CsAlO2 (Fd-3m): calculated and measured properties

### Lattice constant a
| source | value | notes |
|---|---|---|
| GGA-PBE | 8.207 Å | calculated |
| DFT-LDA | 8.046 Å | calculated |
| GGA-PBEsol | 8.121 Å | calculated |
| expt. | 8.098 Å | diffraction |

### Volume
| source | value | notes |
|---|---|---|
| HSE06+D3 | 16.35 Å³/atom | calculated |
| r²SCAN | 16.77 Å³/atom | calculated |
| LAK | 16.98 Å³/atom | calculated |
| DFT-LDA | 16.35 Å³/atom | calculated |
| r2SCAN0 | 16.47 Å³/atom | calculated |
| HSE | 16.77 Å³/atom | calculated |
| CHGNet 0.3.0 (machine-learned potential) | 17.26 Å³/atom | calculated |
| GGA-PBEsol | 16.73 Å³/atom | calculated |
| WC | 16.75 Å³/atom | calculated |
| PET-OMAD-S (machine-learned potential) | 16.73 Å³/atom | calculated |
| r2SCANh | 16.65 Å³/atom | calculated |
| PET-MAD-S 1.6 (machine-learned potential) | 16.74 Å³/atom | calculated |
| RPBE | 17.86 Å³/atom | calculated |
| GGA-PBE | 17.28 Å³/atom | calculated |
| expt. | 16.60 Å³/atom | diffraction |